* Y4P3Bi (Pm-3m): DFT (r2SCAN) volume 25.1 Å³/atom
* MgZr6Al (Cmmm), P4/mmm order: DFT (r2SCAN) volume 21.7 Å³/atom
* La3Au2Sn4 (C2/m): hybrid DFT (HSE06) volume 27.9 Å³/atom
* SrAgSn (P-62m): vdW-DF2 volume 30.3 Å³/atom
* WSe2 (P-6m2), +3% biaxial strain in the (0001) plane: GFN1-xTB (tight binding) (remark: doubtful: it relaxed to a cell whose proportions differ from the given one's by over 8%) volume 20.4 Å³/atom [measured: unstrained WSe2 (P63/mmc): volume = 20.15 Å³/atom (diffraction)]
* YTaO4 (Cmc21): DFT (PBEsol) volume 13.1 Å³/atom [measured: YTaO4 (P2/c): volume = 12.21 Å³/atom (diffraction)]
* Pb2ZrTaO6 (Fm-3m): HSEsol+SOC volume 13.5 Å³/atom
* ScAlPAs (I41md): PET-OMat-S (machine-learned potential) volume 18.9 Å³/atom